Computed values

NbNi₂Te₃ [P2₁/m, #11]; DFT-HSE06; calculated bandgap energy 0.00 eV
Ca3Al2 [C2/c]; DFT-r2SCAN; calculated bandgap energy 0.00 eV
ytterbium sesquiselenide [Fddd, #70]; r2SCAN+rVV10; calculated bandgap energy 0.00 eV
CrSbSe3 [P21/m]; r2SCAN+rVV10; calculated bandgap energy 0.12 eV [lab value: CrSbSe3 (Pnma): band gap 0.7 eV (polycrystal, resistivity against temperature)]
C8H6O5Zn [C2/c]; r2SCAN+rVV10; calculated bandgap energy 3.31 eV
Ag₂BeSiS₄ [I4̄, #82]; DFT-r2SCAN; calculated bandgap energy 2.70 eV
Y₆RuSe₅ [C2/m, #12]; DFT-HSE06; calculated bandgap energy 0.00 eV
BaPtAu₁₁ [C2/m, #12]; DFT-r2SCAN; calculated bandgap energy 0.00 eV
BiMnIn₂S₆ [P1̄, #2]; DFT-HSE06; calculated bandgap energy 0.74 eV
Fe4Ir3Pd [Pmmm]; DFT-r2SCAN; calculated bandgap energy 0.00 eV
Na₃Ba₃Bi₂As [P6̄2m, #189]; DFT-HSE06; calculated bandgap energy 0.89 eV
LaPS₄ [P2₁/m, #11]; DFT-HSE06; calculated bandgap energy 3.09 eV
Ca₃Au₈Sn [R3m, #160]; DFT-r2SCAN; calculated bandgap energy 0.00 eV
Li2CeYF8 [I-4]; DFT-HSE06; calculated bandgap energy 4.87 eV
Fe(BC4N4)2·2H2O [I-42d]; r2SCAN+rVV10; calculated bandgap energy 1.23 eV
Hg2GeTe4 [I-4]; DFT-HSE06; calculated bandgap energy 0.79 eV [lab value: band gap 0.4 eV (polycrystal, Goldsmid-Sharp estimate from the measured Seebeck maximum)]
C₄H₁₂CuN₁₀O₈ [P2₁/c, #14]; DFT-HSE06; calculated bandgap energy 2.80 eV
CrV4Se8 [F-43m]; DFT-HSE06; calculated bandgap energy 0.00 eV
Li₂PbGeBr₆ [R3, #146]; DFT-HSE06; calculated bandgap energy 3.67 eV
ordered W₀.₅Mo₀.₅Te₂ [Cmm2, #35]; DFT-HSE06; calculated bandgap energy 1.37 eV
Y₄RhIr [C2/c, #15]; DFT-r2SCAN; calculated bandgap energy 0.00 eV
YbRh(CO₃)₂ [P1̄, #2]; DFT-HSE06; calculated bandgap energy 0.00 eV
MgCuP [P6̄2m, #189]; DFT-r2SCAN; calculated bandgap energy 0.00 eV
Ag₂OsBr₆ [R3̄, #148]; DFT-HSE06; calculated bandgap energy 1.17 eV
Hg₃SnH₄ [P1̄, #2]; DFT-r2SCAN; calculated bandgap energy 0.00 eV
ordered Ba₀.₂₅Sr₀.₇₅Cl₂ [I4/mmm, #139]; DFT-HSE06; calculated bandgap energy 6.61 eV
Ba₂UPuS₆ [P2₁/c, #14]; DFT-HSE06; calculated bandgap energy 1.76 eV
ordered Ba₁.₅Ca₀.₅SbO₃ [P3̄m1, #164]; DFT-HSE06; calculated bandgap energy 0.00 eV
Ba₃MnThS₆ [R3̄c, #167]; DFT-HSE06; calculated bandgap energy 2.75 eV
Pr₃Si₂S₈I [C2/c, #15]; DFT-HSE06 (remark: 4f levels left out); calculated bandgap energy 3.53 eV
Cs₂KBi₂Br₉ [P3̄m1, #164]; DFT-HSE06; calculated bandgap energy 3.11 eV
copper(II) tantalate [P4₂/mnm, #136]; DFT-HSE06; calculated bandgap energy 2.24 eV [lab value: CuTa2O6 (phase not stated): band gap 2.4 eV]